crystal  symmetry  system  method  remark  result  observed
rock-salt CNb  Fm-3m  at 4.5 GPa  DFT-PBEsol  -  a-axis lattice constant 4.427 Å; crystallographic density Dx 8.031 g cm⁻³; mean nearest-neighbor separation 2.214 Å; shortest Nb–neighbor distance in the first coordination shell 2.214 Å; distance from niobium to the furthest atom in its first coordination sphere 2.214 Å; change in cell volume -1.354 %  CNb (cubic, Fm-3m) at ambient pressure: density = 7.82 g/cm³ (298 K); CNb (γ, fcc (rock-salt), Fm-3m) at ambient pressure: a = 4.461 Å
CMg2Na4S2  P4/mmm  -  DFT-PBE  -  a-axis lattice constant 4.665 Å; length of lattice vector c 8.565 Å; crystallographic density Dx 1.931 g cm⁻³; mean nearest-neighbor separation 2.607 Å  -
CuSn3O4  P4mm  -1% biaxial strain in the (001) plane  rev-vdW-DF2  -  a-axis lattice constant 3.806 Å; length of lattice vector c 9.169 Å; crystallographic density Dx 6.047 g cm⁻³; mean nearest-neighbor separation 2.125 Å; shortest Sn–neighbor distance in the first coordination shell 2.232 Å; distance from tin to the furthest atom in its first coordination sphere 2.248 Å  -
ordered Na0.5Li0.5ScTe2  P4/mmm  -  DFT-PBE  -  a-axis lattice constant 6.030 Å; length of lattice vector c 5.851 Å; crystallographic density Dx 4.920 g cm⁻³; mean nearest-neighbor separation 2.925 Å  -
ordered ZnS0.8Se0.2  R3m  +2% [0001] uniaxial strain  DFT-PBEsol  -  a-axis lattice constant 3.807 Å; length of lattice vector c 47.94 Å; crystallographic density Dx 4.422 g cm⁻³; mean nearest-neighbor separation 2.343 Å; shortest Se–neighbor distance in the first coordination shell 2.402 Å; distance from selenium to the furthest atom in its first coordination sphere 2.460 Å  -
La4Mn3O10  I4/mmm  -  PBE+U  -  a-axis lattice constant 3.969 Å; length of lattice vector c 28.59 Å  -
ilmenite (FeO3Ti)  -  -  DFT-PBEsol  -  a-axis lattice constant 5.024 Å; length of lattice vector c 13.88 Å; crystallographic density Dx 4.981 g cm⁻³; mean nearest-neighbor separation 1.921 Å; shortest Fe–neighbor distance in the first coordination shell 2.026 Å; distance from iron to the furthest atom in its first coordination sphere 2.126 Å  a = 5.08, c = 14.04 Å, density = 4.7 g/cm³ (ilmenite)
CFeMn2Sn  P4/mmm  at 4 GPa  DFT-PBE  -  a-axis lattice constant 3.846 Å; length of lattice vector c 3.871 Å; crystallographic density Dx 8.596 g cm⁻³; mean nearest-neighbor separation 2.085 Å; shortest Fe–neighbor distance in the first coordination shell 1.936 Å; distance from iron to the furthest atom in its first coordination sphere 1.936 Å  -
ordered SrHf0.5Zr0.5O3  P4/mmm  at 8 GPa  DFT-PBEsol  -  a-axis lattice constant 4.056 Å; length of lattice vector c 8.114 Å; crystallographic density Dx 6.729 g cm⁻³; mean nearest-neighbor separation 2.191 Å; shortest Zr–neighbor distance in the first coordination shell 2.028 Å; distance from zirconium to the furthest atom in its first coordination sphere 2.040 Å  -
ordered Sc0.6Ga0.2Al0.2N  Cm  -  DFT-PBEsol  -  a-axis lattice constant 10.22 Å; cell length b 3.087 Å; length of lattice vector c 7.504 Å; crystallographic density Dx 4.863 g cm⁻³; mean nearest-neighbor separation 2.122 Å; conventional-cell β 119.5 °  -
Cs2NaLaCl6  I4/mmm  -  DFT-r2SCAN  -  a-axis lattice constant 7.764 Å; length of lattice vector c 10.98 Å; crystallographic density Dx 3.214 g cm⁻³; mean nearest-neighbor separation 2.961 Å  Cs2NaLaCl6 (elpasolite, Fm-3m): density = 3.26 g/cm³ (single crystal, Ce-doped)
ordered Mg0.25Zn0.75O  Amm2  -  DFT-r2SCAN  -  a-axis lattice constant 3.230 Å; cell length b 6.452 Å; length of lattice vector c 9.088 Å; crystallographic density Dx 4.987 g cm⁻³; mean nearest-neighbor separation 1.967 Å; shortest O–neighbor distance in the first coordination shell 1.958 Å  -
ordered Ge0.2Sn0.8S0.4Te0.6  I4mm  at 0.5 GPa  DFT-r2SCAN  -  a-axis lattice constant 4.316 Å; length of lattice vector c 30.78 Å; crystallographic density Dx 5.761 g cm⁻³; mean nearest-neighbor separation 2.798 Å; shortest Te–neighbor distance in the first coordination shell 2.958 Å; distance from tellurium to the furthest atom in its first coordination sphere 3.661 Å  -
ordered Hf0.6Zr0.4N  C2/m  -  DFT-PBE  -  a-axis lattice constant 10.19 Å; cell length b 4.560 Å; length of lattice vector c 7.203 Å; crystallographic density Dx 11.04 g cm⁻³; mean nearest-neighbor separation 2.256 Å; conventional-cell β 134.9 °  -
Co3GeSi2  Cmmm  +2% equibiaxial strain in (010)  DFT-PBEsol  -  a-axis lattice constant 4.066 Å; cell length b 11.75 Å; length of lattice vector c 2.816 Å; crystallographic density Dx 7.546 g cm⁻³; mean nearest-neighbor separation 2.382 Å; shortest Si–neighbor distance in the first coordination shell 2.351 Å  -
TaNb2C3  Immm  -2.25% uniaxial strain along [001]  DFT-r2SCAN  -  a-axis lattice constant 3.191 Å; cell length b 4.488 Å; length of lattice vector c 9.285 Å; crystallographic density Dx 10.06 g cm⁻³; mean nearest-neighbor separation 2.219 Å; shortest Ta–neighbor distance in the first coordination shell 2.208 Å  -
NbO4V  Cmmm  +3.6% equibiaxial strain in (001)  DFT-PBEsol  -  a-axis lattice constant 6.805 Å; cell length b 6.900 Å; length of lattice vector c 2.868 Å; crystallographic density Dx 5.125 g cm⁻³; mean nearest-neighbor separation 1.991 Å; shortest Nb–neighbor distance in the first coordination shell 2.016 Å  -
In5Zn  R32  +1% equibiaxial strain in (0001)  DFT-r2SCAN  -  a-axis lattice constant 5.688 Å; length of lattice vector c 16.08 Å; crystallographic density Dx 7.070 g cm⁻³; mean nearest-neighbor separation 3.260 Å; shortest In–neighbor distance in the first coordination shell 3.243 Å; distance from indium to the furthest atom in its first coordination sphere 3.367 Å  -
ordered Si0.5Ge2.5P4  Pm  at 1.5 GPa  DFT-r2SCAN  -  a-axis lattice constant 9.751 Å; cell length b 3.725 Å; length of lattice vector c 9.802 Å; crystallographic density Dx 3.411 g cm⁻³; mean nearest-neighbor separation 2.284 Å; shortest Ge–neighbor distance in the first coordination shell 2.280 Å  -
ordered W0.5Mo0.5SSe  Cm  +1.6% [010] uniaxial strain  PBE+D3(BJ)  -  a-axis lattice constant 12.56 Å; cell length b 3.268 Å; length of lattice vector c 5.554 Å; crystallographic density Dx 7.401 g cm⁻³; mean nearest-neighbor separation 2.446 Å; shortest S–neighbor distance in the first coordination shell 2.400 Å  -
BiSbSeTe2  Cm  -1% equibiaxial strain in (001)  PBE+D3(BJ)  -  a-axis lattice constant 19.72 Å; cell length b 4.206 Å; length of lattice vector c 7.404 Å; crystallographic density Dx 7.249 g cm⁻³; mean nearest-neighbor separation 2.938 Å; shortest Se–neighbor distance in the first coordination shell 2.814 Å  -
Ba2O6SnZr  P4/mmm  +3% [001] uniaxial strain  DFT-PBEsol  -  a-axis lattice constant 4.139 Å; length of lattice vector c 8.508 Å; crystallographic density Dx 6.614 g cm⁻³; mean nearest-neighbor separation 2.249 Å; shortest Zr–neighbor distance in the first coordination shell 2.070 Å; distance from zirconium to the furthest atom in its first coordination sphere 2.144 Å  -
BH4NaO4  P21/c  at 2 GPa  PBE+D3(BJ)  -  a-axis lattice constant 6.044 Å; cell length b 10.01 Å; length of lattice vector c 5.826 Å; crystallographic density Dx 2.088 g cm⁻³; mean nearest-neighbor separation 1.167 Å; shortest Na–neighbor distance in the first coordination shell 2.259 Å  BH4NaO4 (P21/c): a = 6.143 Å (X-ray diffraction, on the paper's own axes); BH4NaO4 (triclinic, P-1) at ambient pressure: density = 1.91 g/cm³
AuBiCuSn  P2/m  -1.6% [010] uniaxial strain  DFT-PBE  -  a-axis lattice constant 5.365 Å; cell length b 4.375 Å; length of lattice vector c 7.782 Å; crystallographic density Dx 10.69 g cm⁻³; mean nearest-neighbor separation 2.760 Å; shortest Au–neighbor distance in the first coordination shell 2.683 Å  -
ordered Hf0.5Zr0.5N  Pmma  -2.4% equibiaxial strain in (010)  DFT-r2SCAN  -  a-axis lattice constant 5.321 Å; cell length b 3.204 Å; length of lattice vector c 5.342 Å; crystallographic density Dx 10.86 g cm⁻³; mean nearest-neighbor separation 2.221 Å; shortest Zr–neighbor distance in the first coordination shell 2.223 Å  -
ordered YSc1.5Al0.5N3  C2/m  -  DFT-PBE  -  a-axis lattice constant 5.673 Å; cell length b 9.706 Å; length of lattice vector c 5.647 Å; crystallographic density Dx 4.830 g cm⁻³; mean nearest-neighbor separation 2.220 Å; conventional-cell β 110.4 °  -
BaSeTe  Fmmm  -1% equibiaxial strain in (010)  DFT-PBEsol  -  a-axis lattice constant 8.699 Å; cell length b 9.614 Å; length of lattice vector c 9.644 Å; crystallographic density Dx 5.664 g cm⁻³; mean nearest-neighbor separation 2.866 Å; shortest Te–neighbor distance in the first coordination shell 2.750 Å  -
Hg3Sb  Pmmm  at 4 GPa  DFT-PBEsol  doubtful: the cells may differ in a second way, such as a distortion that only some of them made, so their differences needn't come from the stated change  a-axis lattice constant 3.153 Å; cell length b 5.385 Å; length of lattice vector c 5.385 Å; mean nearest-neighbor separation 3.120 Å; shortest Sb–neighbor distance in the first coordination shell 3.120 Å; distance from antimony to the furthest atom in its first coordination sphere 3.153 Å  -
CrNNb  P4/nmm  +1.2% equibiaxial strain in (001)  DFT-PBE  -  a-axis lattice constant 3.059 Å; length of lattice vector c 7.317 Å; crystallographic density Dx 7.709 g cm⁻³; mean nearest-neighbor separation 2.068 Å; shortest Nb–neighbor distance in the first coordination shell 2.178 Å; distance from niobium to the furthest atom in its first coordination sphere 2.296 Å  unstrained CrNNb (P4/nmm): a = 3.037, c = 7.391 Å (diffraction)
MoNbS3Se  P3m1  at 6 GPa  r²SCAN+D3(BJ)  -  a-axis lattice constant 3.226 Å; length of lattice vector c 23.42 Å; crystallographic density Dx 5.726 g cm⁻³; mean nearest-neighbor separation 2.433 Å; shortest S–neighbor distance in the first coordination shell 2.390 Å; distance from sulfur to the furthest atom in its first coordination sphere 2.439 Å  -
O7Tl4V2  P-3m1  -  DFT-PBE  -  a-axis lattice constant 6.076 Å; length of lattice vector c 7.913 Å; crystallographic density Dx 6.770 g cm⁻³; mean nearest-neighbor separation 2.019 Å  a = 5.939, c = 7.732 Å (293 K, diffraction); O7Tl4V2 (phase not stated): density = 8.21 g/cm³ (292 K)
Cs2SnI6  Fm-3m  -  DFT-PBE  -  a-axis lattice constant 12.05 Å; crystallographic density Dx 4.353 g cm⁻³; mean nearest-neighbor separation 3.211 Å; shortest Sn–neighbor distance in the first coordination shell 2.911 Å; distance from tin to the furthest atom in its first coordination sphere 2.911 Å  a = 11.534 Å (10 K, time-of-flight neutron powder diffraction)